[MACE-MPA-0 (machine-learned potential)] AlB2-type chromium diboride (P6/mmm, #191), at 8 gigapascals: atomic volume = 7.3 A^3/atom; vs measured: CrB2 (P6/mmm) at ambient pressure: volume = 7.82 Å³/atom (diffraction)